compound, symmetry, functional, result, expt.
Fe(OH)2F, "Cc, No. 9", r2SCAN meta-GGA, largest atomic moment 3.91 μB; magnetisation 0.00 T; lead of parallel spins over the best other order -196 meV per magnetic atom, -
TiNb, Cmmm, DFT (PBE), bulk modulus 138 GPa, -
ScRh4Si2, P42/mnm, DFT (PBE), volume 15.1 Å³/atom, -
CrSiTe3, R-3, r2SCAN+rVV10, largest atomic moment 3.20 μB; magnetisation 0.25 T; lead of parallel spins over the best other order 1 meV per magnetic atom, "ordered moment = 2.86 μB (layered rhombohedral, single crystal, for Cr, 2 K, dc magnetization), saturation moment per atom = 0.56 μB (single crystal, 2 K, vibrating sample magnetometry)"
CsNaCoI4, I-4, HSE06 hybrid DFT, volume 47.7 Å³/atom, -
K2Cd2Te3, "Imm2, No. 44", r2SCAN meta-GGA, volume 34.6 Å³/atom, -
Li3Tl, Fm-3m, r2SCAN meta-GGA, density 5.11 g/cm³; energy above competing phases -8 meV/atom; cohesive energy 1.96 eV/atom; states at Fermi level 0.36 per eV per atom, -
CaMn4O8, "Pmmn, No. 59", r2SCAN+U, largest atomic moment 3.29 μB; magnetisation 0.00 T; lead of parallel spins over the best other order -4 meV per magnetic atom, -